HSE06 hybrid DFT predicts that CaPdBi₂O₆ (space group R3, no. 146) (at the lattice parameters of SrPdBi₂O₆) has a calculated band gap of 2.33 eV.

DD-r2SCANH predicts that CaCl2-type platinum dioxide ([001] axis strained uniaxially by -1.5%) has a calculated band gap of 1.20 eV. Measurements on PtO2 (P-3m1) find a band gap of 1.3 eV (film, optical).

HISS gives LiAgGa₂S₄ (space group I4̄2m, no. 121) (ε_biax = +2.4% in the (001) plane, all other strains zero) a calculated band gap of 2.94 eV.

MS0 predicts that AgCu (space group P4/nmm, no. 129) (remark: doubtful: it relaxed to a cell whose proportions differ from the given one's by over 8%) has a calculated band gap of 0.00 eV.